[r²SCAN+rVV10] BaMn2Sb2 (barium manganese antimonide) in I4/mmm: maximum magnetic moment on an individual atom = 4.13 μB, magnetization = 0.00 T, E(lowest non-FM order) − E(FM) = -308 meV per magnetic atom [experiment: ordered moment = 3.83 μB (tetragonal ThCr2Si2-type, single crystal, for Mn, 6 K, single-crystal neutron diffraction)]